DFT (LDA) gives ordered TiSi₀.₅Ge₀.₅ [Pmmm] ([001] axis strained uniaxially by -3%) a computed electronic band gap of 0.00 eV. Experiment gives TiBaO3 (P4mm) a band gap of 3.1 eV (undoped, approximate). GW (G0W0 from PBE) gives tetragonal perovskite TiBaO₃ ([100] axis strained uniaxially by -2%) a computed electronic band gap of 3.43 eV. In the lab, SnO2 (Pbcn) shows a band gap of 3.74 eV (film, optical transmission). DFT (r2SCAN) predicts that alpha-PbO2-type SnO₂ [Pbcn] ((010) biaxial strain, ε = +2%) has a computed electronic band gap of 1.65 eV. Experiment gives unstrained YNbO4 (C2/c) a volume of 12.36 Å³/atom (diffraction). PET-OMat-S+D3(BJ) (machine-learned potential) gives YNbO4 [P2/c] (+1.5% biaxial strain in the (010) plane) a volume of 12.5 Å³/atom. In experiments on IrAl (Pm-3m), the density is 13.709 g/cm³ (X-ray) and a = 2.985 Å (B2). DFT-PBE predicts that B2 IrAl [Pm-3m] has a theoretical density of 13.26 g/cm^3, a ⟨d_NN⟩ of 2.612 Å, a cell length a of 3.017 Å and a mean distance between the iridium site and the 8 closest atoms of 2.612 Å. DFT-PBE gives Hf₂SrBaO₆ [P4/mmm] (under an applied pressure of 5 GPa) a cell length a of 4.137 Å, a cell length c of 8.273 Å, a theoretical density of 7.952 g/cm^3 and a ⟨d_NN⟩ of 2.231 Å. PBE+D3(BJ) predicts that Ag₄Li₂O₃ [P-3m1] has a volume of 12.5 Å³/atom. AM05 predicts that a 2D sheet of InSe (remark: without LO-TO splitting) has a highest Γ-point phonon frequency of 227 cm⁻¹. DFT (r2SCAN) predicts that HfTiVN3 [P3m1] has a computed electronic band gap of 0.00 eV. DFT (LDA) predicts that GeAl [Cmmm] has a DOS near E_F (about ±0.2 eV) of 0.428 states/eV per atom and a Fermi-surface average of v_F of 14.00 10⁵ m/s. In the lab, AlRu (Pm-3m) shows a bulk modulus of 208 GPa (polycrystal, experimental column of Table 8). DFT-PBEsol gives CsCl-type AlRu a bulk modulus K of 221 GPa. DFT-PBE gives V₂Hf₃N₅ [R-3m] (uniaxial ε_[0001] = +3%, ε_⊥ = 0) a computed electronic band gap of 0.00 eV. HSE06@PBE gives ordered Ge₀.₅Si₀.₅O₂ [P2] (same cell size and shape as SnSiO₄) a computed electronic band gap of 5.62 eV. DFT-PBE gives GeZnSSe [Amm2] a DOS near E_F (about ±0.2 eV) of 0.302 states/eV per atom and a Fermi-surface average of v_F of 4.701 10⁵ m/s. DFT-PBE predicts that ordered Hf₀.₂₅Zr₀.₇₅O₂ [Cmmm] has a computed electronic band gap of 3.62 eV. As measured, YLiCs2Cl6 (Fm-3m) has a band gap of 7.5 eV (estimate from optical spectroscopy). DFT (r2SCAN) predicts that YLiCs₂Cl₆ [I4/mmm] has a computed electronic band gap of 5.46 eV.